Computed values

r2SCAN meta-GGA run on MAB phase Mo2AlB2 in Cmmm finished: volume per atom = 11.1 Å3/atom
r2SCAN meta-GGA run on CsYS₂ in R3̄m, no. 166 finished: volume per atom = 29.2 Å3/atom
r2SCAN+D4 run on antimony sulfobromide in Pmc2₁, no. 26 finished: volume per atom = 27.7 Å3/atom; vs lab value: SbSBr (Pnma): volume = 26.01 Å³/atom (diffraction)
r2SCAN+rVV10 run on RbLuS₂ in R3̄m, no. 166 finished: volume per atom = 25.7 Å3/atom; vs lab value: volume = 26.25 Å³/atom (293 K, diffraction)
r2SCAN+rVV10 run on LuMg₂InTe₅ in P3m1, no. 156 finished: volume per atom = 30.3 Å3/atom
r2SCAN meta-GGA run on CaThN₂ in I4₁/amd, no. 141 finished: volume per atom = 16.7 Å3/atom
r2SCAN+rVV10 run on Fr₂PdBr₄ in I4/mmm, no. 139 finished: volume per atom = 42.9 Å3/atom
r2SCAN meta-GGA run on NaMn₂AsS in I4₁md, no. 109 finished: volume per atom = 21.3 Å3/atom